Computed values

Task: estimate the HSE06 result for a (11-20)-oriented surface of hexagonal antiperovskite Ba3NSb (space group P6_3/mmc) (15.2 Å thin film).
Answer: calculated minimum direct band gap 0.598 eV

Task: estimate the HSE06@PBE result for a (110)-oriented surface of Na2LiGaAs2 (space group Cmce) (4.6 Å thin film).
Answer: calculated minimum direct band gap 1.689 eV

Task: estimate the HSE06@PBE result for a (11-20)-oriented surface of RbLiO (space group P6_3/mmc) (3.4 Å thin film).
Answer: calculated minimum direct band gap 1.999 eV

Task: estimate the HSE06@PBE result for a (001) film of magnesium monoxide (MgO) (thickness t ≈ 8 Å).
Answer: calculated minimum direct band gap 5.147 eV

Experimentally, bulk CdCl2 (R-3m) has a band gap of 6.4 eV (single crystal, near-normal-incidence reflectance).
Task: estimate the HSE06@PBE result for a sheet of cadmium dichloride (CdCl2) (space group R-3m) (N = 3 layers).
Answer: calculated minimum direct band gap 4.941 eV

Task: estimate the HSE06 result for Sc2InN3 (space group Immm).
Answer: calculated minimum direct band gap 2.885 eV

In experiments on bulk InGaO3 (β-Ga2O3 type, C2/m), the band gap is 3.3 eV (approximate).
Q: What does HSE06@PBE give for a (100)-oriented surface of β-InGaO3 (19.4 Å thin film) (remark: doubtful: differences from other cells or methods may come from unequal k-meshes, smearings or other settings)?
A: The calculated minimum direct band gap is 3.133 eV.

Q: What does PBE give for a (100) film of Mg3H2Cl4 (film thickness ~7 Å, plane indexed on the ordered lattice, Br replacing the outermost Cl atoms)?
A: The calculated minimum direct band gap is 4.318 eV.

In the lab, bulk TiO2 (anatase, I41/amd) shows a smallest direct gap of 3.5 eV.
Task: estimate the HSE06 result for a (10-11)-oriented surface of titanium(IV) oxide (TiO2) (space group P3_121) (7.8 Å thin film).
Answer: calculated minimum direct band gap 5.027 eV

As measured, bulk In0.5Ga0.5Sb (alloy, F-43m) has a band gap of 0.34 eV.
Q: What does PBEsol give for a (11-20)-oriented surface of CuPt-ordered In0.5Ga0.5Sb (6.7 Å thin film) (remark: doubtful: the gap is so narrow that the bands may be crossed or inverted)?
A: The calculated minimum direct band gap is 0.413 eV.

Task: estimate the HSE06@PBE result for HfZrSeS5 (space group Pm).
Answer: calculated minimum direct band gap 1.644 eV

Q: What does HSE06@PBE give for ordered Ge0.5Si0.5O2 (space group P2_1/c)?
A: The calculated minimum direct band gap is 4.573 eV.

Q: What does HSEsol give for a (11-20)-oriented surface of In2AlP2As (space group P3m1) (4.2 Å thin film)?
A: The calculated minimum direct band gap is 2.687 eV.

Q: What does RPBE give for a (11-20) film of germanium(II) telluride (GeTe) (thickness ~13 Å, Pb replacing the outermost Ge atoms)?
A: The calculated minimum direct band gap is 0.630 eV.

Experimentally, Cu2GeS3 (Cc) has a band gap of 1.65 eV (powder, 295 K, quantum-efficiency edge).
Task: estimate the HSEsol result for monoclinic copper germanium sulphide.
Answer: calculated minimum direct band gap 1.210 eV

Task: estimate the PBEsol result for a (010)-oriented surface of ordered Mg0.25Cd0.75O (space group Amm2) (8.7 Å thin film) (remark: doubtful: the gap is so narrow that the bands may be crossed or inverted).
Answer: calculated minimum direct band gap 0.029 eV

Q: What does PBE0@PBE give for a (110)-oriented surface of ordered RbCl0.5Br0.5 (space group P4/mmm) (14.5 Å thin film)?
A: The calculated minimum direct band gap is 5.787 eV.

Q: What does PBE0@PBE give for a sheet of Bi3SbTe6 (space group Cm) (1 layer)?
A: The calculated minimum direct band gap is 2.129 eV.

Task: estimate the PBE+D3 result for a (11-20)-oriented surface of CdZnSeTe (space group R3m) (4.4 Å thin film).
Answer: calculated minimum direct band gap 2.154 eV

Q: What does HSEsol give for HfSnS4 (space group P2/m)?
A: The calculated minimum direct band gap is 1.548 eV.

Task: estimate the HSE06 result for the (001) surface of GeSi3 (space group Cmcm) (7.8 Å film, hydrogen-capped).
Answer: calculated minimum direct band gap 1.909 eV

Q: What does PBE+D3(BJ) give for a sheet of ordered In0.75Ga0.25S (space group Cm) (1 layer thick)?
A: The calculated minimum direct band gap is 1.987 eV.

Q: What does PBE give for a (100)-oriented surface of GeSc2Se2Te2 (space group Imm2) (5.6 Å thin film)?
A: The calculated minimum direct band gap is 1.065 eV.

Q: What does PBEsol give for a (010)-oriented surface of ordered K0.8Na0.2Cl (space group Immm) (9.2 Å thin film)?
A: The calculated minimum direct band gap is 4.937 eV.